Calculated properties

formula	symmetry	theory	incompressibility [GPa]	measured
cubic Ag4SO4Te	P2_13	r2SCAN meta-GGA	44	-
cubic Pu3Al intermetallic	Pm-3m	r2SCAN meta-GGA	60	-
triclinic gallium tin oxide Ga4Sn3O12	P-1	r2SCAN+rVV10	203	-
Mn4Sb3As	P-6m2	r2SCAN meta-GGA	54	-
Ba2H3I	P-3m1	r2SCAN+rVV10	31	-
rhombohedral zinc indium tin oxide ZnIn2SnO6	R3	r2SCAN meta-GGA	179	-
chalcopyrite AlCuSe2	I-42d	r2SCAN+rVV10	75	bulk modulus 84 GPa (chalcopyrite)
L11 NiCu	R-3m	GGA-PBEsol	203	-
triclinic RuZnLaBaO6	P1	r2SCAN meta-GGA	151	-
LiPtH3	Pm-3m	r2SCAN meta-GGA	107	-
triclinic lithium nickel oxide Li4Ni5O10	P-1	r2SCAN meta-GGA	127	-
Li8PtO6	R-3	r2SCAN meta-GGA	108	-
L10 CuAu	P4/mmm	r2SCAN meta-GGA	158	CuAu (alloy, Fm-3m): bulk modulus 163 GPa ((C11+2C12)/3 from measured elastic constants)
cubic Gd3Ni6Ga2 intermetallic	Im-3m	r2SCAN meta-GGA	108	-
rock-salt ScAs	-	r2SCAN meta-GGA	92	-
Ti6CN	P-31c	r2SCAN meta-GGA	159	-
monoclinic Fe6Ga5 intermetallic	C2/m	r2SCAN meta-GGA	136	-
cubic Ti2MnCu intermetallic	Fm-3m	r2SCAN meta-GGA	172	-
orthorhombic niobium carbide Nb2C	Pbcn	r2SCAN meta-GGA	248	-
O3-ScNaO2	R-3m	r2SCAN meta-GGA	115	-
CdTi2C MAX phase	-	GGA-PBEsol	127	-
orthorhombic CdBaOSe	Cmcm	r2SCAN meta-GGA	52	-
NbRh5	Cmmm	r2SCAN meta-GGA	270	-
orthorhombic Rb2P2S6	Immm	r2SCAN+rVV10	15	-
LaRuSi2	P21/m	r2SCAN meta-GGA	125	-
trigonal lead magnesium fluoride PbMg2F6	P-31m	r2SCAN meta-GGA	75	-
orthorhombic lithium titanium oxide Li4Ti7O16	Pnnm	r2SCAN+U	95	-
tetragonal Ti4Ir3 intermetallic	I4/mmm	r2SCAN meta-GGA	213	-
monoclinic magnesium titanium nitride MgTi4N5	C2/m	r2SCAN meta-GGA	266	-
cryolite-type YNa3Cl6	-	r2SCAN+rVV10	25	-
orthorhombic cesium titanium sulfide Cs2TiS3	Cmcm	r2SCAN meta-GGA	27	-
tetragonal hafnium titanium arsenide HfTi3As2	I4mm	r2SCAN meta-GGA	148	-